Calculated properties

compound & symmetry & case & theory & result & observed \\
\hline
monoclinic H$_2$NiO$_2$ & C2/m & - & PBE0 & theoretical electronic band gap 5.22 eV & H2NiO2 (P-3m1): optical gap = 3.7 eV (approximate, p-type, discharged electrode material, optical absorption) \\
CuPt-ordered Ga2PAs & R3m & +1.5% uniaxial strain along [0001] & HSE06@PBE & theoretical direct band gap 1.345 eV & GaP0.5As0.5 (alloy, F-43m): smallest direct gap = 2.04 eV (polycrystal, 1e+17 carriers per cm³, 300 K, electroreflectance) \\
monoclinic ordered AlAs$_{0.875}$Sb$_{0.125}$ & Pm & +1% biaxial strain in the (001) plane & r²SCAN & theoretical direct band gap 1.629 eV & - \\
In4GaAlN6 & P3m1 & +2% uniaxial strain along [11-20], other dimensions held & LDA & avg. NN distance r$_{NN}$ 2.025 Å; shortest Al–X distance (X in the first shell) 1.866 Å; maximum distance from Al to its first-shell neighbors 2.040 Å & - \\
layered perovskite Li$_2$La$_2$Ti$_3$O$_{10}$ & - & at 12 GPa & PBEsol & directional harmonic mean hole mass ⟨1/m$_h$*⟩⁻¹ 1.259 m₀ & - \\
hexagonal ZrSiC$_2$ & P6$_3$mc & - & SCAN & theoretical electronic band gap 0.99 eV & - \\
trigonal Ga$_5$InP$_6$ (gallium indium phosphide) & P3m1 & - & r²SCAN0 & theoretical direct band gap 2.915 eV & - \\
β-InSe & P6$_3$/mmc & - & PBEsol0 & theoretical direct band gap 1.598 eV & band gap = 1.34 eV (as the energy of the lowest free exciton, at 17 K, by optical absorption, on a single crystal) \\